Calculated properties

Calculations on the (001) surface of GaVO4 (C2/m) (6.2 Å film) with HISS yield an E$_{vac}$ − E$_{CBM}$ of 4.0 eV.
With HSE06 hybrid DFT, we obtain for an ultrathin sheet of BiSbSeTe$_2$ (remark: doubtful) an E$_{vac}$ − E$_{CBM}$ of 4.3 eV.
Calculations on the rhombohedral Ga$_3$Al$_2$P$_2$Sb$_3$(11$\bar{2}$0) surface (R3m) (4.1 Å film) with HSE06 hybrid DFT yield an E$_{vac}$ − E$_{CBM}$ of 3.5 eV.
Calculations on the hexagonal BaCaAs$_2$(11$\bar{2}$0) surface (P$\bar{6}$m2) (14.2 Å film) with HISS+SOC yield an E$_{vac}$ − E$_{CBM}$ of 2.6 eV.
Calculations on the (0001) facet of quartz (SiO$_2$) (P3$_2$21) (9.1 Å film) with DFT (PBEsol) yield an E$_{vac}$ − E$_{CBM}$ of 4.7 eV. Measurements on SiO2 (amorphous) find an electron affinity of 0.9 eV (298 K).
Calculations on the orthorhombic BiAlO$_3$(001) surface (Pcca) (14.7 Å film) with SOGGA yield an E$_{vac}$ − E$_{CBM}$ of 3.5 eV.
Calculations on the monoclinic InAl$_3$P$_2$As$_2$(010) surface (Cm) (6.0 Å film) with DFT-LDA yield an E$_{vac}$ − E$_{CBM}$ of 5.0 eV.
With r2SCAN meta-GGA, we obtain for the orthorhombic NaO(010) surface (Immm) (9.7 Å film) an E$_{vac}$ − E$_{CBM}$ of 1.9 eV.
With PBEsol+D3(BJ), we obtain for an ultrathin sheet of trigonal InGeTe$_3$ (P$\bar{3}$1m) (1 layer) an E$_{vac}$ − E$_{CBM}$ of 4.4 eV.
Calculations on the monoclinic In$_2$Ga$_3$P$_2$Sb$_3$(010) surface (Cm) (6.4 Å film) with HISS+SOC yield an E$_{vac}$ − E$_{CBM}$ of 4.5 eV.
Calculations on the orthorhombic MgZn$_4$O$_5$(010) surface (Immm) (6.4 Å film) with r2SCAN meta-GGA yield an E$_{vac}$ − E$_{CBM}$ of 3.4 eV. In experiments on Zn0.8Mg0.2O (P63mc), the electron affinity is 3.7 eV (film, UPS and UV-vis Tauc gap).
With DFT (PBEsol), we obtain for the orthorhombic Cu$_2$SnS$_3$(010) surface (Imm2) (22.8 Å film) an E$_{vac}$ − E$_{CBM}$ of 4.8 eV.
Calculations on a (11$\bar{2}$0) surface slab of HgAsP (about 9 Å thick (on the ordered crystal's own axes), with Bi for the outermost P) with HSE06 hybrid DFT yield an E$_{vac}$ − E$_{CBM}$ of 4.1 eV.
With r2SCAN+D3(BJ), we obtain for a sheet of InTe (R-3m) (2 layers) an E$_{vac}$ − E$_{CBM}$ of 4.0 eV.
With HISS+SOC, we obtain for a (010) surface slab of CaInBr$_3$ (about 14 Å thick) an E$_{vac}$ − E$_{CBM}$ of 2.8 eV.
With r2SCAN+D4, we obtain for the monoclinic MgZn$_5$O$_6$(100) surface (C2/m) (19.1 Å film) an E$_{vac}$ − E$_{CBM}$ of 3.5 eV.
Calculations on the trigonal MgAcReO$_6$(11$\bar{2}$0) surface (P312) (5.2 Å film) with r2SCAN meta-GGA yield an E$_{vac}$ − E$_{CBM}$ of 4.5 eV.
With PBEsol+D3, we obtain for the (001) surface of KCuS (Pnma) (6.2 Å film) an E$_{vac}$ − E$_{CBM}$ of 0.7 eV.
With HSE06 hybrid DFT, we obtain for the tetragonal KNaMoO$_2$F$_4$(100) surface (P4/nmm) (6.0 Å film) an E$_{vac}$ − E$_{CBM}$ of 4.3 eV.
Calculations on the monoclinic Sr$_2$FeTaO$_6$(010) surface (P2$_1$/c) (5.6 Å film) with r2SCAN meta-GGA (remark: not the ground state) yield an E$_{vac}$ − E$_{CBM}$ of 2.5 eV.
Calculations on an ultrathin sheet of hexagonal Ga$_2$TeS (P6$_3$mc) (2 layers) with rVV10 (remark: doubtful) yield an E$_{vac}$ − E$_{CBM}$ of 4.3 eV.
Calculations on the (001) facet of huanzalaite (MgWO$_4$) (4.9 Å film) with PBE0@PBE yield an E$_{vac}$ − E$_{CBM}$ of 2.3 eV.
Calculations on the (110) surface of Fr2NiCl6 (Fm-3m) (14.5 Å film) with EV93 yield an E$_{vac}$ − E$_{CBM}$ of 5.5 eV.
Calculations on the tetragonal Mg$_3$Hg$_2$Se$_5$(100) surface (I$\bar{4}$m2) (8.5 Å film) with HISS yield an E$_{vac}$ − E$_{CBM}$ of 4.1 eV.
With HSE06+D3, we obtain for an ultrathin sheet of monoclinic ZnPSeS$_2$ (C2/m) (1 layer) an E$_{vac}$ − E$_{CBM}$ of 3.4 eV.
Calculations on the trigonal Ga$_4$NP$_3$(11$\bar{2}$0) surface (P3m1) (9.2 Å film) with vdW-DF2 yield an E$_{vac}$ − E$_{CBM}$ of 4.7 eV.
Calculations on the triclinic Ca$_2$MoN$_3$(100) surface (P$\bar{1}$) (9.8 Å film) with r2SCAN meta-GGA yield an E$_{vac}$ − E$_{CBM}$ of 1.7 eV.
With DFT-LDA, we obtain for the (010) surface of Zn3Se2Te (Cc) (12.3 Å film) an E$_{vac}$ − E$_{CBM}$ of 4.1 eV.
With DFT-LDA, we obtain for the monoclinic SnSe$_3$(100) surface (P2$_1$/m) (11.1 Å film) an E$_{vac}$ − E$_{CBM}$ of 4.7 eV.
With HISS+SOC, we obtain for the α-Na$_2$UO$_4$(100) surface (11.4 Å film) (remark: doubtful: the k-points may have missed a band edge, or a crossing of bands) an E$_{vac}$ − E$_{CBM}$ of 3.0 eV.
Calculations on the (010) surface of Al2SSe2 (Imm2) (11.3 Å film) with HSE06 hybrid DFT yield an E$_{vac}$ − E$_{CBM}$ of 3.6 eV.
With r2SCAN meta-GGA, we obtain for the rhombohedral CaGeO$_3$(11$\bar{2}$0) surface (R$\bar{3}$) (5.2 Å film) an E$_{vac}$ − E$_{CBM}$ of 2.7 eV.